Calculated properties

compound, space group, system, theory, result, measured
tetragonal NpCoB4, P4/mmm, -, r2SCAN, maximum magnetic moment on an individual atom 3.20 Bohr magnetons; magnitude of the spin polarization at the Fermi level 12 %, -
CsAlSeI2, Immm, -, r2SCAN+rVV10, crystal density 4.08 g/cm3; formation energy with respect to competing phases 17 meV atom⁻¹; E_coh 3.29 eV atom⁻¹, -
trigonal CoOsBe4, P321, -, r2SCAN, formation energy 0.04 eV atom⁻¹, -
monoclinic GdCu3O6, C2/m, element: Li, r2SCAN, average binding energy of interstitial Li 3.84 eV atom⁻¹; average open-circuit voltage (OCV) for Li insertion 3.84 V; volume expansion upon Li insertion -2.6 %; lithium uptake in atoms per formula unit 1; energy above competing phases after full Li insertion 98 meV atom⁻¹, -
cubic Tl3NbSe4, I-43m, -, r2SCAN+rVV10, total magnetic moment per atom 0.00 μ_B/atom, -
rhombohedral ordered TlI0.5Br0.5, R-3m, -, r2SCAN+rVV10, crystal density 6.58 g/cm3; formation energy with respect to competing phases 28 meV atom⁻¹; E_coh 2.72 eV atom⁻¹, -
trigonal Mn3Nb6O11, P-3m1, -, PBE, total magnetic moment per atom 0.25 μ_B/atom, -
rock-salt RbF, Fm-3m, -, HSE06, computed bandgap energy 7.75 eV, "band gap = 10.3 eV (rock salt, mostly low-temperature values)"
Y2MnMoO6, P21/c, -, r2SCAN+U, volume per atom 12.2 Å³ per atom, -
tetragonal Sr2Ag2NiO2Se2, I4/mmm, -, r2SCAN, total magnetic moment per atom 0.00 μ_B/atom, -
Rb2ThBr6, P21/c, -, r2SCAN+rVV10, volume per atom 37.2 Å³ per atom, -
CsBa2LaS4, Cmmm, -, HSE06, computed bandgap energy 3.02 eV, -
tetragonal Tl2MnI6, P4/mnc, -, r2SCAN+U, maximum magnetic moment on an individual atom 4.12 Bohr magnetons; saturation magnetization 0.10 T; magnitude of the spin polarization at the Fermi level 100 %; min(E_non-FM) − EFM 11 meV per magnetic atom, -
triclinic Fe3O4F, P-1, -, r2SCAN+U, total magnetic moment per atom 0.62 μ_B/atom, -
tetragonal BeF2, P42/mmc, -, PBE, volume per atom 20.6 Å³ per atom, BeF2 (P6222): volume = 12.43 Å³/atom (diffraction)
Ti3Tl, Pm-3m, no spin, r2SCAN, formation energy -0.01 eV atom⁻¹, -